Crystal  Space group  Case  Method  Volume [Å³/atom]  experiment
Hf3TiO8  I-42m  -  PBE  11  -
Sn4Si4C5Ge3  Pm  -1.5% isotropic strain within the (100) plane  PBEsol  16  -
Li2ZrWO6  R3  -  PBEsol  11  -
Zn6S5Se  P3m1  -  PET-OMat-S (machine-learned potential)  21  -
CdSnO2  P21/m  -  vdW-DF-cx  17  -
PbIn2ZrO6  R32  at 4.5 GPa  r2SCAN  13  -
KNbSe3  R3m  -  r2SCAN  28  -
Ga3AlPAs3  Pm  -  GFN1-xTB (tight binding)  23  -
SnTiSe3Te  P21/m  -  rev-vdW-DF2  26  -
bcc elemental tin  -  -  r2SCAN  27  Sn (I41/amd): volume 27.05 Å³/atom (diffraction)
SiGa  Fm-3m  -  r2SCAN  18  -
TiRu  R-3m  -  PW91  15  TiRu (Pm-3m): volume 14.42 Å³/atom (diffraction)
La4LuSc3O12  P-1  under uniaxial strain of +2% in the [001] direction  PBEsol  14  -
hexagonal nickel monoselenide  P63/mmc  2.5 GPa  PET-OMat-S (machine-learned potential)  15  NiSe (P63/mmc) at ambient pressure: volume 15.55 Å³/atom (diffraction)
Zr2CoCu  Pm  under uniaxial strain of +1.5% in the [001] direction  PBEsol  16  -
Hf2ZrTiN4  P2/m  +1% biaxial strain in the (100) plane  PBEsol  11  -
Ba3CaP2O  P4/mmm  -  MACE-MPA-0 (machine-learned potential)  35  -
Ta3NbO10  Pmm2  -1% isotropic strain within the (100) plane  PET-OMAD-S (machine-learned potential)  12  -
ScCu2InO4  P-3m1  -  PBE+U+D3(BJ)-ATM  13  -
Cu2GaAlO4  P-3m1  +3% biaxial strain in the (0001) plane  PBEsol+D3  11  -
Ba2SnTiO6  Amm2  under uniaxial strain of +1.5% in the [001] direction  PET-OMAD-S (machine-learned potential)  14  -
Cs3BrI2  P4/mmm  -  PBEsol  43  -
Sr2TiN2Br2  I4/mmm  -1.6% uniaxial strain along [001]  PBE  21  -
Mg4CuGaO6  P2/m  -  LDA  9  -